Simulation summary

At the PBE level, Hg₂AsF (space group P6̄m2) (ε_biax = -0.75% in the (0001) plane) shows a density of states within about 0.2 eV of the Fermi energy of 0.272 states/eV per atom, a Fermi-surface average of v_F of 6.001 10⁵ m/s and a mean in-plane stress (negative in compression) of -0.784 GPa.
At the PBE level, LuSi₂NbO₈ (space group I4̄m2) (ε_biax = +1.2% in the (100) plane) shows a volume per atom of 11 Å3/atom.
According to r2SCAN+D3(BJ), 1T'-TaTe₂ (ε_biax = -0.5% in the (001) plane) has a density of states within about 0.2 eV of the Fermi energy of 0.353 states/eV per atom, a strain energy of 0.431 meV per atom and a mean in-plane stress (negative in compression) of -0.513 GPa.
At the MACE-MPA-0 (machine-learned potential) level, LiCu₃In₂ (space group P6̄m2) shows a Hill-averaged shear modulus G_H of 8.11 GPa, a polycrystalline Young's modulus (Hill) of 23.16 GPa and a relative energy E_rel (reference: P3̄m1 ordering) of -7.119 meV per atom.
According to GFN1-xTB (tight binding), Ge5Si9 (space group Imm2) (remark: doubtful: the gap is so narrow that the bands may be crossed or inverted) has a calculated lowest direct band-gap energy E_dir of 0.136 eV.
According to PBEsol, CaIrO₃ (space group Cmcm) (ε_biax = +1.6% in the (001) plane) has a lattice parameter along the a axis of 3.227 Å, a lattice parameter b of 9.835 Å, a cell parameter along the c axis of 7.191 Å, a crystal density of 8.158 g/cm^3, an average nearest-neighbor distance ⟨d_NN⟩ of 2.072 Å and a shortest bond length from O to its first coordination sphere of 1.965 Å. Experimentally, CaIrO3 (Cmcm) has a = 3.135, b = 9.877, c = 7.296 Å (100 K, diffraction, on the paper's own axes).
At the RPBE level, GeSc₂Te₄ (space group Cccm) (remark: doubtful) shows an effective mass of electrons of 0.46 m_e.
At the PBEsol level, Li₅NCl₂ (space group R3̄m) (pressure: 3 GPa) shows a lattice parameter along the a axis of 3.536 Å, a cell parameter along the c axis of 27.61 Å, a crystal density of 1.993 g/cm^3, an average nearest-neighbor distance ⟨d_NN⟩ of 2.136 Å, a shortest bond length from Li to its first coordination sphere of 1.879 Å and a maximum first-shell bond length around lithium of 2.484 Å.